PBE+D3(BJ) predicts that trigonal Ga4TeSe2S (space group P3m1) has a volume per atom of 24.9 Å3/atom.
PBE gives cubic ordered Cd0.75Hg0.25O (space group Pm-3m) a volume per atom of 14.0 Å3/atom.
PBEsol predicts that monoclinic PbCa3O4 (space group C2/m) has a volume per atom of 14.6 Å3/atom.
r²SCAN predicts that cubic ordered Ta0.5Nb0.5W (space group F-43m) (at p = 12 GPa) has a volume per atom of 16.1 Å3/atom.
PET-OMat-S (machine-learned potential) gives rhombohedral W3Mo3Co7 (space group R3m) (ε_[0001] = +1%, uniaxial) a volume per atom of 12.8 Å3/atom.
MACE-MPA-0 (machine-learned potential) predicts that Mg3CdZn2O6 (space group Cm) has a volume per atom of 12.9 Å3/atom.
PBE+U gives hexagonal Gd10RhCd3 (space group P63/mmc) a volume per atom of 29.5 Å3/atom.
PBEsol predicts that willemite-II silicon nitride has a volume per atom of 9.6 Å3/atom. As measured, Si3N4 (P63/m) has a volume of 10.39 Å³/atom (150 K, diffraction).
SevenNet-l3i5+D3(BJ) (machine-learned potential) predicts that Cd3Se2Te (space group Cmc21) (-1% biaxial strain in the (010) plane) has a volume per atom of 30.3 Å3/atom.
SevenNet-l3i5 (machine-learned potential) gives orthorhombic InNa3O2 (space group Pmmm) a volume per atom of 17.6 Å3/atom.
r2SCAN+D3(BJ) predicts that cubic bismuth oxide (Bi2O3) (space group Fd-3m) has a volume per atom of 17.5 Å3/atom. Measurements on Bi2O3 (P-421c) find a volume of 16.88 Å³/atom (diffraction).
SevenNet-0 (machine-learned potential) gives cubic K2ZnZrS4 (space group F-43m) a volume per atom of 38.5 Å3/atom.
LDA gives tetragonal Pt2NiCu9 (space group P4/mmm) a volume per atom of 11.6 Å3/atom.
rigid-ion Morse (force field) gives Zr2GeSiO8 (space group P3) (-0.75% uniaxial strain along [11-20]) a volume per atom of 25.3 Å3/atom.
PBE gives cubic KBi2 (space group Fd-3m) a volume per atom of 37.1 Å3/atom.
AM05 gives NiAs-type ScTe (space group P63/mmc) a volume per atom of 24.6 Å3/atom.
LAK predicts that PbIn (space group R-3m) has a volume per atom of 32.6 Å3/atom.
PBE+U predicts that tetragonal VFe8Zn3O16 (space group P-4m2) has a volume per atom of 11.2 Å3/atom.
PBEsol predicts that GaAlNAs (space group Cm) (Cm order with 50% unlike pairs) has a volume per atom of 16.0 Å3/atom.
PBEsol gives HfMoO5 (space group C2/m) (-0.8% uniaxial strain along [100]) a volume per atom of 14.0 Å3/atom.
LDA predicts that Li2AgBi (space group Pm-3m) has a volume per atom of 17.8 Å3/atom. Measurements on Li2AgBi (F-43m) find a volume of 19.10 Å³/atom (diffraction).
PBE predicts that trigonal Sn2GeSe3 (space group P-3m1) ((10-10) in-plane biaxial strain of -3%) has a volume per atom of 25.3 Å3/atom.
PBEsol predicts that sphalerite-type cadmium selenide has a volume per atom of 28.2 Å3/atom. When CdSe (P63mc) is measured, the volume is 28.05 Å³/atom (diffraction).
PBEsol predicts that rhombohedral CaHfAs2 (space group R-3m) ((0001) in-plane biaxial strain of +0.5%) has a volume per atom of 22.1 Å3/atom.